{"formula": "CdV₃PbO₉", "sg": "Cc", "xc": "PBE+U", "mean atomic volume [Å^3/atom]": 14}
{"formula": "cobalt(II,III) sulfide (Co₃S₄)", "sg": "Fd-3m", "xc": "GGA-PBE", "mean atomic volume [Å^3/atom]": 14, "experimental value": "volume = 14.84 Å³/atom (diffraction)"}
{"formula": "TaVO₅", "sg": "I4mm", "xc": "PET-OMAD-S (machine-learned potential)", "mean atomic volume [Å^3/atom]": 17, "experimental value": "TaVO5 (Pnma): volume = 16.19 Å³/atom (diffraction)"}
{"formula": "MoB-type tungsten monoboride", "case": "-3% uniaxial deformation along [001]", "xc": "r²SCAN", "mean atomic volume [Å^3/atom]": 10, "experimental value": "unstrained WB (I41/amd): volume = 10.27 Å³/atom (diffraction)"}
{"formula": "hcp hafnium metal", "xc": "RPBE", "mean atomic volume [Å^3/atom]": 23, "experimental value": "volume = 22.38 Å³/atom (diffraction)"}
{"formula": "LiNbN₂", "sg": "R-3m", "xc": "GGA-PBE", "mean atomic volume [Å^3/atom]": 10}
{"formula": "Mg₂AgSn₂", "sg": "I4₁/amd", "case": "(100) in-plane biaxial strain of +2.25%", "xc": "GGA-PBEsol", "mean atomic volume [Å^3/atom]": 24}
{"formula": "BaCaNI", "sg": "Pmm2", "case": "at 2 GPa", "xc": "PET-OMat-S (machine-learned potential)", "mean atomic volume [Å^3/atom]": 32}
{"formula": "C54 TiGe2", "sg": "Fddd", "xc": "GGA-PBEsol", "mean atomic volume [Å^3/atom]": 16, "experimental value": "volume = 15.97 Å³/atom (diffraction)"}
{"formula": "WMoAl10", "sg": "P312", "xc": "PET-OMAD-S (machine-learned potential)", "mean atomic volume [Å^3/atom]": 15}
{"formula": "Nb₂MoVO₈", "sg": "Pm", "case": "+1% uniaxial deformation along [100]", "xc": "GGA-PBEsol", "mean atomic volume [Å^3/atom]": 11}
{"formula": "Zr₂SeTe₃", "sg": "P3m1", "case": "6 GPa", "xc": "PBE+D3(BJ)", "mean atomic volume [Å^3/atom]": 25}